When CsLi2I3 (Cmcm) is calculated with r2SCAN+rVV10, the static permittivity ε_s in the screened Coulomb potential of a point charge is 9.3.
We ran r2SCAN+rVV10 on As4TeSe5 (Cm) and found that its net magnetic moment μ is 0.0 Bohr magnetons per atom.
When bixbyite In2O3 (Ia-3) (start: HSE06) is calculated with GW (G0W0@HSE06), the theoretical electronic band gap is 3.4 eV. In experiments on it, the band gap is 2.61 eV (indirect).
We ran r2SCAN meta-GGA on Ba5Zr4O12 (I4/mmm) and found that its shear modulus is 73 GPa and its E-modulus is 182 GPa.
We ran r2SCAN meta-GGA on Ba2SnB6O6S6 (R-3) and found that its bulk elastic modulus is 30 GPa.
When the MgAl2SiN4(210) surface (Pmn21) is calculated with r2SCAN meta-GGA, the specific surface energy is 2.3 J m-2.
We ran r2SCAN meta-GGA on Al12O17 (P63mc) and found that its volumetric mass density is 3.19 g/cc, its energy relative to competing phases is 124 meV per atom and its E_coh is 6.26 eV/atom.
When the (100) surface of A15 Nb3Ge (Pm-3n) is calculated with r2SCAN+rVV10, the specific surface energy is 2.4 J m-2.
We ran r2SCAN meta-GGA on the Mn2Cu2Sn3(100) surface (Pnma) and found that its specific surface energy is 0.9 J m-2.
We ran r2SCAN meta-GGA on Th3As3Te (R3c) and found that its volumetric mass density is 9.40 g/cc, its energy relative to competing phases is 59 meV per atom, its E_coh is 5.58 eV/atom and its electronic density of states at the Fermi level N(E_F) is 0.72 per eV per atom.
When Re3B4 (P63/mmc) is calculated with r2SCAN meta-GGA, the volumetric mass density is 14.45 g/cc, the energy relative to competing phases is 231 meV per atom, the E_coh is 6.94 eV/atom and the electronic density of states at the Fermi level N(E_F) is 0.43 per eV per atom.
We ran r2SCAN+rVV10 on the SrCaBe2O4(120) surface (Pc) and found that its specific surface energy is 1.1 J m-2.
We ran r2SCAN+U+rVV10 on KNiP3O9 (R3) and found that its volumetric mass density is 2.76 g/cc and its energy relative to competing phases is -4 meV per atom.
We ran r2SCAN meta-GGA on TaNbHg (P4/nmm) (remark: the magnetic order is undecided) and found that its net magnetic moment μ is 0.1 Bohr magnetons per atom.
We ran r2SCAN+rVV10 on LiScHfZrS6 (C2) and found that its atomic volume is 21 Å3/atom.
We ran r2SCAN+rVV10 on MgHgTe2 (F-43m) and found that its mean specific surface energy of the Wulff polyhedron is 0.37 J m-2, its dominant facet family's share of the equilibrium crystal shape (ECS) area is 86 %, its flatness of the Wulff polyhedron is 1, its degree of elongation of the equilibrium particle shape is 1, its sphericity (Wulff construction) is 0.93 and its E_f of a 5 nm nanoparticle is -0.483 eV/atom.
When Mo2AlB2 (P4/mbm) is calculated with r2SCAN meta-GGA, the atomic volume is 11 Å3/atom.
We ran G0W0@r2SCAN on cubic perovskite LaAlO3 and found that its theoretical E_g^QP (G₀W₀) is 5.35 eV. In experiments on LaAlO3 (perovskite), the band gap is 5.6 eV (d-state bandgap).
When the (100) surface of TiS3 (P21/m) is calculated with r2SCAN+rVV10, the specific surface energy is 0.3 J m-2.
When Ba8V15ReO40(SeO3)8 (Pm) is calculated with r2SCAN meta-GGA, the atomic volume is 14 Å3/atom.
When hafnon (HfSiO4) is calculated with r2SCAN+rVV10, the atomic volume is 11 Å3/atom. In the lab, it shows a volume of 10.73 Å³/atom (diffraction).
We ran r2SCAN meta-GGA on Ba2CuNbO6 (Fm-3m) and found that its ΔE_f is -2.5 eV/atom.
When CaThTe2 (P4/mmm) is calculated with r2SCAN+rVV10, the theoretical electronic band gap is 0.0 eV.
We ran r2SCAN meta-GGA on Zn13TiO14 (P1) (remark: the magnetic order is undecided) and found that its maximum atomic magnetic moment μ_max is 0.66 μ_B, its magnetic polarization J is 0.04 T, its modulus of the electron spin polarization P(E_F) is 11 % and its magnetic energy difference ΔE = E_other − E_FM (lowest-energy other order) is 0.0 meV per magnetic atom.